| crystal | space group | system | measured | theory | remark | result |
|---|---|---|---|---|---|---|
| Cu3Au-type Pt3Sn | - | Pd-for-Sn substitution, 1 out of 8 | - | PBEsol | - | substitutional energy 1.89 eV |
| rhombohedral ordered GeSe0.5Te0.5 | R3m | Bi-for-Te substitution, 1 out of 7 | - | r2SCAN | - | lattice constant a 4.026 Å; unit cell dimension c 22.15 Å; average nearest-neighbor distance at the 6-coordinate dopant site 2.995 Å; relative variation of the volume per atom 0.866 % |
| Cu2MoTe4 | I-4 | neutral Te vacancy, 35-atom cell, from the pure elements | - | rVV10 | - | formation enthalpy 2.46 eV |
| cubic Rh2ZnGe(110) slab | Fm-3m | d_slab = 10.6 Å | - | r2SCAN | - | calculated bandgap 0.00 eV |
| tetragonal Ni6In2C | P4/mmm | N-for-C substitution, 1 out of 4 | - | PBEsol | - | DOS within ~0.4 eV of E_F 0.673 states/eV per atom |
| monoclinic GaAl2B3N6 | Pm | neutral Ga-on-Al antisite (site 2 of 2), simulation box of 24 atoms | - | PBEsol | - | calculated largest E_g near the Fermi energy 2.976 eV; calculated ε(lowest unoccupied) − ε(highest occupied) 2.976 eV |
| LiScTiRuO6 | P21 | - | - | N12 | doubtful: it includes the strain energy of another functional's geometry | energy relative to the composition-weighted average of LiScTi2O6 and LiScRu2O6 in their Pmc21 forms 30.79 meV atom⁻¹ |
| tetragonal TbAgTe2(100) slab | P-421m | d_slab = 6.9 Å | - | LDA | not the ground state | largest single-site spin moment (m_max) 6.100 μB |
| rhombohedral K4PdAs2 | R-3m | - | - | PET-OMAD-S (machine-learned potential) | - | lowest zone-center optical phonon frequency (negative if imaginary) 42.63 cm⁻¹ |
| NbRuCu | I4mm | (110) surface, 9.1 Å film | - | r2SCAN | - | workfunction 4.62 eV |
| triclinic CoSb2O3Br2 | P-1 | atomically thin sheet, 1-layer slab | - | PBEsol+DMFT | not the ground state | calculated bandgap 3.25 eV |
| trigonal RbHgBiBr6(11-20) slab | P312 | d_slab = 14.6 Å | - | HSEsol | - | IP 7.44 eV |
| rhombohedral Ni3Fe | R-3m | - | Ni3Fe (Pm-3m): volume 11.14 Å³/atom (diffraction) | PET-OMat-S (machine-learned potential) | - | average volume per atom 11.0 Å3/atom |
| Rb2K2BeAs2 | - | (11-20) film, about 8 Å thick (on the ordered crystal's own axes), with Fe for the outermost Be | - | PBEsol | - | E_vac − E_CBM 2.42 eV |
| rhombohedral InNbO3 | R-3 | atomically thin sheet, thickness of 2 layers | - | r2SCAN+rVV10 | - | energy of cleavage 0.30 J/m^2 |
| PtAg5 | - | film with its surfaces parallel to the (10-10) planes, t_film ≈ 13 Å, surface ∥ parent {11-20}_hex, Hg replacing the outermost Ag | - | PBEsol | - | DOS within ~0.2 eV of E_F 0.297 states/eV per atom |
| hexagonal Mn3Fe2Ge3 | P63/mcm | Os-for-Fe substitution, 1 out of 8 | - | r2SCAN | - | substitutional energy 0.54 eV |
| tetragonal Sr4Bi2S | I4/mmm | - | - | r2SCAN+SOC | - | enthalpy of formation -1.42 eV atom⁻¹ |
| orthorhombic VRh | Cmmm | - | - | BEEF-vdW | - | DOS within ~0.2 eV of E_F 0.758 states/eV per atom; mean carrier speed at the Fermi energy 2.769 10⁵ m/s |
| orthorhombic Pt5Al(010) slab | Cmmm | d_slab = 11.7 Å | - | BEEF-vdW | doubtful | DOS within ~0.2 eV of E_F 0.893 states/eV per atom |
| rhombohedral CaAuAl4Ge2 | R-3m | neutral C interstitial, relative to the pure elements, supercell of 32 atoms | - | PBEsol | - | formation enthalpy 2.93 eV |
| tetragonal AuCu3Al2(001) slab | I41/amd | d_slab = 5.7 Å | - | PBEsol | - | surface energy 1.76 J/m^2 |
| orthorhombic tungsten diphosphide (WP2) | Cmc21 | Ge-for-W substitution, 1 out of 12 | - | HSE06 | - | DOS within ~0.4 eV of E_F 0.182 states/eV per atom |
| monoclinic Cs5H4Br(010) slab | C2/m | d_slab = 9.1 Å | - | HSE06 | - | IP 3.81 eV |
| orthorhombic NbMo2ReS8 | Pmm2 | P-for-S substitution (next to 1 Mo and 2 Re), 1 out of 16 | - | r2SCAN | doubtful: it includes the strain energy of another functional's geometry | substitutional energy 0.29 eV |
| orthorhombic barium hafnium sulfide (BaHfS3) | Cmcm | neutral Hf self-interstitial, relative to the pure elements, supercell of 30 atoms | - | PBEsol | - | formation enthalpy -0.58 eV |
| tetragonal MgTiRh4Zn2 | P4/mmm | neutral Zn vacancy (site 2 of 2), relative to the pure elements, supercell of 32 atoms | - | r2SCAN+SOC | doubtful: it includes the strain energy of another functional's geometry | formation enthalpy 3.08 eV |
| ε-Fe5Al8 | - | Pb-for-Al substitution (11-fold site), 1 out of 16 | - | PBEsol | - | DOS within ~0.4 eV of E_F 0.584 states/eV per atom; spin polarization ratio near the Fermi energy -50.25 %; net spin magnetisation per cell 14.53 μB; largest single-site spin moment (m_max) 1.969 μB |
| trigonal MgPbSnS3 | P3m1 | - | - | PBEsol | without LO-TO splitting | highest phonon wavenumber at q = 0 (without LO–TO splitting) 275 cm⁻¹ |
| monoclinic SrCa5S6 | C2/m | Bi-for-S substitution (site 1 of 2), 1 out of 18 | - | DD-PBE0 | - | calculated ε(lowest unoccupied) − ε(highest occupied) 1.239 eV; net spin magnetisation per cell 1 μB; largest single-site spin moment (m_max) 0.372 μB |
| monoclinic Ba4SrCaO6 | C2/m | - | - | RS-DDH | - | calculated bandgap 4.15 eV |
| CoAgAl2 | Fm-3m | (110) surface, 8.5 Å film | - | WC | - | workfunction 4.53 eV |